Benchmark for RbBe4(BO3)3 (Pnma)

Volume: calculated: DFT-r2SCAN 10.42 Å³/atom | expt.: 10.44 Å³/atom (295 K, diffraction)